DFT results

formula; symmetry; system; method; remark; result; lab value
SnSi7; #156; (0001) biaxial strain, ε = +2%; DFT (r2SCAN); -; strain normal to the (0001) plane -0.647 %; -
Sr2SCl2; #72; -; DFT-PBE; -; hole mass (harmonic mean over directions) 5.023 m_e; -
M'-type DyTaO4; -; -; PBE0; -; computed band gap 6.3 eV; -
CaAsTe3; #148; -; PBE+D3(BJ); -; electron effective mass 0.32 m_e; -
AlB3N2As2; Imm2; -; PBE+D3(BJ); -; formation energy 0.0 eV/atom; -
LuGaAl2O6; #146; -; hybrid DFT (HSE06); -; computed smallest direct gap 5.524 eV; -
YO; #216; (110) biaxial strain, ε = -1%; CHGNet 0.3.0 (machine-learned potential); -; "energy relative to the unstrained cell 0.465 meV/atom; mean in-plane stress, positive in tension -0.512 GPa"; -
Ti4CN3; C2/m; -; GFN1-xTB (tight binding); -; volume 9 Å³/atom; -
cinnabar (HgS); #154; -; PET-OMat-S+D3(BJ) (machine-learned potential); -; volume 24 Å³/atom; volume 23.55 Å³/atom (diffraction)
PdTe2; P-3m1; -; rVV10; -; volume 26 Å³/atom; volume 23.90 Å³/atom (113 K, diffraction)
Cs2PdC2; P-3m1; at 0.5 GPa; DFT-PBE; -; volume 30 Å³/atom; Cs2PdC2 (P-3m1) at ambient pressure: volume 29.02 Å³/atom (diffraction)
InVTe4; #10; (001) biaxial strain, ε = +0.75%; PBE+D3(BJ); -; computed band gap 0.0 eV; -
GaAl4P3As2; #44; +3% (001) biaxial strain, out-of-plane dimension fixed; DFT-PBE; -; computed smallest direct gap 1.558 eV; -
YAgOSe; #109; -; MACE-MPA-0+D3(BJ) (machine-learned potential); -; formation energy -1.6 eV/atom; -
ZrWC; P3m1; -; PET-OMat-S (machine-learned potential); -; formation energy -0.4 eV/atom; -
Pt3PdGeSi3; #6; 16 GPa; DFT-PBE; -; density of states within about 0.2 eV of the Fermi level 0.229 states/eV per atom; -
GeSc4Te7; P-3m1; -; rev-vdW-DF2; -; hole mass (harmonic mean over directions) 0.391 m_e; -
Nb3MoRu5Co3; #25; uniaxial strain ∥ [001]: +1%; DFT (LDA); -; "density of states within about 0.4 eV of the Fermi level 1.023 states/eV per atom; energy relative to the unstrained cell 0.591 meV/atom; uniaxial stress, positive in tension 2.021 GPa"; -
Hf3Ta3C4; #156; -; MACE-MPA-0 (machine-learned potential); -; volume 14 Å³/atom; -
Si2O3H2; R-3; -; rev-vdW-DF2; -; volume 12 Å³/atom; volume 12.80 Å³/atom (29 K, diffraction)
Ba2TiPbO6; #225; -; DFT (LDA); -; formation energy -2.9 eV/atom; -
W2Mo2S5Se3; -; atomically thin sheet, uniaxially strained in-plane by +2.4%, normal to a shortest lattice vector; DFT (r2SCAN); -; "lattice constant a 3.217 Å; lattice constant b 11.46 Å; mean distance to the nearest neighbour 2.441 Å; height between the outermost atoms 3.285 Å; shortest distance from Se to its first shell of neighbours 2.522 Å; longest distance from Se to its first shell of neighbours 2.556 Å"; -
GaAlAsSb; #160; (0001) biaxial strain, ε = +2.4%; DFT (LDA); doubtful: so small a gap may close between the k-points; computed band gap 0.0 eV; -
HfSnO4; #47; in the HfTiO4 lattice; DFT (LDA); -; computed band gap 2.5 eV; -